DFT results

formula & symmetry & functional & result & measured \\
\hline
monoclinic K₂IrBr₄F₂ & C2/m, No. 12 & HSE06 hybrid DFT & calculated least direct gap 1.49 eV & - \\
Sr6Bi3As & P21/c & r2SCAN+rVV10 & mean Bader basin volume (Sr) 24.3 Å³; mean Bader basin volume (Bi) 69.5 Å³; mean Bader basin volume (As) 51.0 Å³ & - \\
rhombohedral Na₃EuBr₆ & R3, No. 146 & r2SCAN+rVV10 & energy above hull 49 meV/atom; cohesive energy 3.26 eV/atom; density 3.81 g/cm³ & - \\
monoclinic KInGeO₄ & P2₁/m, No. 11 & r2SCAN + SOC & valence spin splitting 0.00 meV; valence spin splitting coefficient α 0.00 eV Å; conduction spin splitting 0.00 meV; conduction spin splitting coefficient α 0.00 eV Å & - \\
monoclinic K₃Ce₂PuTe₆ & C2/m, No. 12 & r2SCAN+rVV10 & mean electron mass 44.00 m_e & - \\
triclinic C₁₄H₂₀CuN₁₀O₈ & P-1, No. 2 & r2SCAN+rVV10 & other spins edge below the valence band top 0.05 eV; other spins edge above the conduction band bottom 1.87 eV & - \\
monoclinic YCl₄ & C2/m, No. 12 & r2SCAN+rVV10 & electron mass within layers 3.3 m_e; electron density of states mass 6.8 m_e; effective density of conduction states at 300 K 4.5e+20 per cm³; distance to the next conduction band 0.98 eV; hole mass 45 m_e; hole mass within layers 38 m_e & - \\
rhombohedral SnSbP₂ & R-3m, No. 166 & r2SCAN meta-GGA & elastic constant (C11) 132 GPa; elastic constant (C12) 47.3 GPa; elastic constant (C13) 59.4 GPa; elastic constant (C33) 123 GPa; elastic constant (C44) 55.4 GPa; elastic constant (C14) 17.5 GPa & - \\
15R-BaMnO₃ & R-3m, No. 166 & r2SCAN+U & largest spin moment within a sphere 2.58 μB & BaMnO3 (P63/mmc): ordered moment 1.31 μB (for Mn, 1.7 K, neutron powder diffraction) \\
tetragonal Mg₄PdSn₃ & P4/mmm, No. 123 & r2SCAN meta-GGA & nearest neighbours (Mg–Pd) 2.76 Å; nearest neighbours (Mg–Sn) 3.15 Å & - \\
rhombohedral YBr₃ & R-3, No. 148 & r2SCAN+rVV10 shifted to the HSE06 gap & onset of direct absorption at 1 per μm 5.23 eV; calculated onset above band gap 0.27 eV; onset of direct absorption at 10 per μm 5.38 eV; direct absorption at 589 nm 0.00 per μm; efficiency of an ideal solar cell 0.5 μm thick by direct absorption 0.0 % & - \\
Sc4Ag3In & R-3m & r2SCAN meta-GGA & bulk modulus 85 GPa & - \\